Formula, Symmetry, System, expt., Functional, Remark, Ionization potential [eV]
SnSi2Ge3 (11-20) surface, P3m1, "8.1 Å slab, dangling bonds saturated with H", -, DFT-PBE, -, 4.5
yellow TlI, -, "isolated sheet, 1-layer-thick film", TlI (Cmcm): ionisation energy = 5.6 eV (p-type), rev-vdW-DF2, -, 5.4
3R-WS2, -, "isolated sheet, 2-layer slab", "WS2 (R3m): ionisation energy = 5.74 eV (film, 1 layer)", DFT-PBE, doubtful, 5.1
ordered In0.5Ga0.5S (100) surface, Pmn21, d_slab = 5.7 Å, -, HSEsol, -, 6.3